First-principles data

Calculations on Zr3Ti3P2S4 (P3m1) with r2SCAN yield a formation energy of -1.56 eV per atom.
Calculations on CeNi2Al3 (P6/mmm) with r2SCAN yield a magnetization M of 0.00 μ_B/atom.
Calculations on Lu2TcO5 (No. 12) with r2SCAN yield a mass density of 8.66 g/cm^3 and an atomization energy per atom of 6.70 eV per atom.
Calculations on Lu2RuC2 (Pnma) with r2SCAN yield a C p-projected N(E_F) of 0.154 per eV per atom of any kind.
Calculations on BaBiAlS4 (P21/c) (compare: mixture) with RPBE against the same mixture yield an E_RPBE(compound) − E_RPBE(competing-phase mixture) of 26 meV/atom.
Calculations on spinel MgIn2Se4 with an optimally tuned hybrid with spin-orbit coupling yield a calculated bandgap energy of 2.06 eV.
With r²SCAN+rVV10, we obtain for Ti3TaNb3Mo (R3m) a magnetization M of 0.00 μ_B/atom.
With r2SCAN, we obtain for ZrAs2O6F2 (No. 147) a formation energy of -2.21 eV per atom.
Calculations on NaCo2Mn3O8 (No. 12) with r2SCAN yield a magnetization M of 0.29 μ_B/atom.
Calculations on KFe2O3 (P21/m) with r²SCAN+U yield a calculated lowest direct bandgap of 1.74 eV.
With r²SCAN+rVV10, we obtain for MnWO4 (No. 12) a formation energy of -2.23 eV per atom. When MnWO4 (monoclinic, P2/c) is measured, the formation enthalpy is -1305 kJ/mol (298 K).
Calculations on Sr2Cu9Ga8 (R-3m) with r2SCAN yield an atomic volume of 15.5 A^3/atom.
Calculations on α-GeTe (No. 160) with HSEsol yield an atomic volume of 26.5 A^3/atom. When GeTe (Fm-3m) is measured, the volume is 27.27 Å³/atom (diffraction).
With r²SCAN+U+rVV10, we obtain for InCrF5 (No. 15) (remark: the magnetic order is undecided) a maximum on-site magnetic moment of 3.04 Bohr magnetons, a magnetisation μ_0M of 0.46 T and a min(E_non-FM) − E_FM of 0.0 meV per magnetic atom.
Calculations on SrPd5Ge3 (No. 63) with r2SCAN yield a magnetization M of 0.00 μ_B/atom.
With r2SCAN, we obtain for CrNiRh (Cmcm) a maximum on-site magnetic moment of 2.67 Bohr magnetons, a magnetisation μ_0M of 0.00 T, an abs(P(E_F)) of 0.0 % and a min(E_non-FM) − E_FM of -155 meV per magnetic atom.
With HSEsol, we obtain for NaCl-type SnSe an atomic volume of 26.2 A^3/atom. In the lab, SnSe (Fm-3m) shows a volume of 27.27 Å³/atom (diffraction).
With r²SCAN+U, we obtain for K2ZnNiF6 (No. 123) an atomic volume of 13.1 A^3/atom.
Calculations on glaserite-type K3LuV2O8 with r²SCAN+rVV10 yield a magnetization M of 0.00 μ_B/atom.
With r²SCAN+U, we obtain for CuCoMnF6 (No. 1) a magnetization M of 0.78 μ_B/atom.
Calculations on Cs2K3Cu7P4 (No. 164) with r2SCAN yield a magnetization M of 0.00 μ_B/atom.
Calculations on KZrTe2 (No. 160) with r²SCAN+rVV10 yield an atomic volume of 30.8 A^3/atom.
Calculations on AgAsS2 (No. 166) with PBE yield an atomic volume of 19.2 A^3/atom. Measurements on AgAsS2 (R-3) find a volume of 21.44 Å³/atom (diffraction).
Calculations on Mn3Sb2Te2 (No. 12) with PBE yield a formation energy of -0.07 eV per atom.
With r²SCAN+rVV10, we obtain for CsPd2P2 (No. 62) (spin-paired calculation) an atomic volume of 24.4 A^3/atom.
Calculations on ScSbO4 (No. 119) with HSE06 yield a calculated lowest direct bandgap of 5.06 eV, a mass density of 4.83 g/cm^3 and an energy above the lowest-energy combination of other phases of 32 meV/atom.
Calculations on CsCr(SeO4)2 (No. 147) with r2SCAN yield an atomic volume of 16.3 A^3/atom.
With r2SCAN, we obtain for Ba2AuP (No. 63) an atomic volume of 30.8 A^3/atom.
With HSE06, we obtain for 1T-Nb2CS2 a calculated bandgap energy of 0.00 eV. As measured, Nb2CS2 (MXene) has a band gap of 0 eV (a metal, no gap).
Calculations on Sr2TaMoO6 (No. 87) with HSE06 yield a calculated lowest direct bandgap of 2.17 eV and a mass density of 7.01 g/cm^3.
With r²SCAN+rVV10, we obtain for SrI2 (Pnma) a mass density of 4.11 g/cm^3, an energy above the lowest-energy combination of other phases of 23 meV/atom and an atomization energy per atom of 3.54 eV per atom. Experimentally, SrI2 (Pbca) has a density of 4549 kg/m³ (298 K) and a cohesive energy of 225.5 kcal/mol.
With PBE, we obtain for RbBiO3 (No. 148) a mass density of 5.91 g/cm^3, an energy above the lowest-energy combination of other phases of -47 meV/atom and an atomization energy per atom of 3.68 eV per atom.